[PET-OMat-S (machine-learned potential)] theta-TaN in P-6m2, +1.2% uniaxial strain along [0001]: E_strained − E_unstrained = 3.247 meV per atom, longitudinal stress in uniaxial tension (+) or compression (−) = 7.793 GPa
[r2SCAN meta-GGA] RuIn₃ in P4₂/mnm, tetragonal: CBM effective mass = 0.67 m0
[WC] MgMn4S6 in R-3, -1.2% biaxial strain in the (0001) plane: calculated E_gap = 0.00 eV
[revPBE] InCu₂Sb in P6̄m2, hexagonal: electronic density of states near the Fermi level (within about 0.2 eV) = 0.320 states/eV per atom, mean carrier speed at the Fermi energy = 9.736 10⁵ m/s
[PBE0@PBE] ZnAl2S4 in Fd-3m: calculated E_gap = 4.13 eV; vs measured: band gap 3.42 eV (spinel)
[PET-OMAD-S (machine-learned potential)] corundum-type gallium oxide, uniaxial [112̄0] strain of +2.4%: V/N = 9.8 A^3/atom; vs measured: unstrained Ga2O3 (C2/m): volume 10.44 Å³/atom (273 K, diffraction)
[DFT (PBE)] Sr₂MnCoO₆ in P4/mmm, tetragonal, [100], [001] shear strain component = +1.8%: electronic density of states near the Fermi level (within about 0.2 eV) = 0.603 states/eV per atom, near-EF spin polarization = 3.31 %, largest single-site spin moment (m_max) = 2.543 μ_B, E_strained − E_unstrained = 1.139 meV per atom, τ = 1.788 GPa
[DFT-LDA] Tl₃GeF₇ in P4/mbm, tetragonal, -0.8% biaxial strain parallel to (001): calculated E_gap = 3.35 eV
[GW (G₀W₀@PBE)] ordered Ge₀.₂₅Si₀.₇₅ in R3m, rhombohedral: calculated E_gap = 1.01 eV
[DFT (PBE)] ZrGeSi₂O₈ in P3, trigonal: CBM effective mass = 0.72 m0
[rSCAN] CrTiNbN₃ in P3m1, trigonal (remark: doubtful: it includes the strain energy of another functional's geometry): ΔHf = -1.24 eV atom⁻¹
[MACE-MPA-0 (machine-learned potential)] Mg₄TiSnO₈ in F4̄3m, cubic: V/N = 11.3 A^3/atom